First-principles data

DFT-LDA run on Mg2LaZn3 (space group P6/mmm), Ni substituting for Zn, 1 in 18 finished: DOS near E_F (about ±0.4 eV) = 0.494 states/eV per atom
HSE run on InB4Sb5 (space group Imm2) finished: theoretical bandgap = 0.00 eV
vdW-DF2 run on Pt5Se6Te4 (space group P-3m1), Nb substituting for Pt (next to 3 Se and 3 Te), 1 in 20 finished: DOS near E_F (about ±0.4 eV) = 0.377 states/eV per atom
optB88-vdW run on Hf2Rh (space group Fd-3m) (remark: doubtful: it includes the strain energy of another functional's geometry) finished: heat of formation = -0.61 eV per atom [lab value: formation enthalpy = -201 kJ/mol, or -0.693 eV per atom (give or take 0.016)]
PBEsol+DMFT run on rhombohedral ZrCrCN (space group #160), (11-20) face, 6.3-Å-thick slab (remark: not the ground state) finished: largest lasting magnetic moment of any d shell in the paramagnetic regime = 1.466 μB, instantaneous d-shell moment (maximum over sites) = 2.320 μB
EAM (force field) run on rhombohedral CuAgCo2 (space group #166), (11-20) face, 3.9-Å-thick slab finished: surface energy per unit area = 1.64 J/m2
GGA-PBEsol run on triclinic Fe2Ta2LaSr3O12 (space group #1) (remark: doubtful: two programs disagree under PBEsol) finished: DOS near E_F (about ±0.4 eV) = 0.269 states/eV per atom, DOS spin polarization near E_F = -98.87 %
PET-OMat-S (machine-learned potential) run on Cs3KSc4Te8 (space group Imm2) finished: average volume per atom = 35.8 Å³/atom
r²SCAN run on AuCu5Sn3Bi3 (space group P3m1), neutral Sn-on-Cu antisite (site 5 of 5), 36-atom cell finished: avg. 1NN radial relaxation around the defect (+ outward, − inward) = 0.187 angstrom, largest displacement magnitude among host-lattice atoms = 0.224 angstrom
RS-DDH run on tetragonal Na2H4BO4Cl (space group #129) finished: theoretical max. energy gap near E_F = 9.096 eV, theoretical energy gap between occupied and unoccupied states = 9.096 eV
N12 run on orthorhombic WMo5Ge6Si6 (space group #38) finished: DOS near E_F (about ±0.4 eV) = 0.183 states/eV per atom
HSE run on orthorhombic Rh2B (space group #62), (010) face, 5.7-Å-thick slab finished: theoretical bandgap = 0.00 eV
HSE run on Na3Ba3As2Bi, (10-10) surface slab, roughly 7 angstroms thick, using the ordered phase's crystallographic axes, outermost barium atoms replaced by strontium finished: theoretical E_g^dir = 0.472 eV
PBEsol+DMFT run on FePt2 (space group I4/mmm), (001) surface, 22.6 Å film finished: largest lasting magnetic moment of any d shell in the paramagnetic regime = 2.704 μB, instantaneous d-shell moment (maximum over sites) = 2.906 μB
r2SCAN+SOC run on cubic PdRuAs (space group #216), (110) face, 12.1-Å-thick slab finished: DOS near E_F (about ±0.2 eV) = 0.641 states/eV per atom
HSE run on orthorhombic Ga5AuTi6 (space group #71), Sc on the Ti site (Sc_Ti) (next to 2 Au, 6 Ga and 4 Ti), 1 in every 18 substituted (remark: doubtful: it includes the strain energy of another functional's geometry) finished: ΔE_sub = 0.05 eV